DFT results

| formula | symmetry | system | method | result | observed |
|---|---|---|---|---|---|
| TiReFe<sub>4</sub> | F-43m | - | vdW-DF2 | magnetic moment per atom 0.9 μB/atom | - |
| BaSnO<sub>2</sub> | Pmmn | - | r2SCAN+rVV10 | 50th-percentile optical transition energy 5.731 eV | - |
| CsAg2AuS2 | C2/c | - | r2SCAN | cell volume per atom 31 Å^3/atom | - |
| Sr2GeO4 | P21/c | - | r2SCAN | lattice constant a 5.854 Å; unit-cell parameter b 7.234 Å; c-axis length 11.11 Å; theoretical density 4.939 g/cm^3; average nearest-neighbor distance 1.959 Å; lattice angle β of the conventional cell 116.9 deg | - |
| Nb<sub>8</sub>V | I4/mmm | -1.6% uniaxial strain along [001] | r2SCAN | cell volume per atom 17 Å^3/atom | - |
| KRbU<sub>2</sub>O<sub>6</sub> | Fm-3m | - | HSE06 | theoretical band gap E<sub>g</sub> 3.4 eV | - |
| BaPbTa<sub>2</sub>O<sub>6</sub> | P4/mmm | - | HSE06 | density of states within about 0.2 eV of the Fermi energy 0.213 states/eV per atom | - |
| Pt<sub>3</sub>AuSi<sub>6</sub> | R-3m | - | HSE06 | theoretical band gap E<sub>g</sub> 0.0 eV | - |
| NaLiBeGeSe<sub>4</sub> | I-4 | - | SCAN0 | theoretical lowest direct bandgap 4.319 eV | - |
| orthorhombic AlO<sub>3</sub>Ti | Pnma | uniaxial [010] strain of -3% | PBEsol | density of states within about 0.4 eV of the Fermi energy 0.443 states/eV per atom; spin polarization near E<sub>F</sub> 95.54 %; maximum site-projected spin moment 0.908 Bohr magnetons; energy difference ΔE with respect to the unstrained lattice 4.397 meV atom⁻¹; axial stress under uniaxial loading (tensile positive) -4.894 GPa | - |
| CuO (cupric oxide) | C2/m | - | PBEsol | cell volume per atom 10 Å^3/atom | CuO (C2/c): volume = 10.13 Å³/atom (diffraction) |
| FePtNi<sub>14</sub> | Amm2 | -2.25% biaxial strain in the (100) plane | PBEsol | magnetic moment per atom 0.7 μB/atom | - |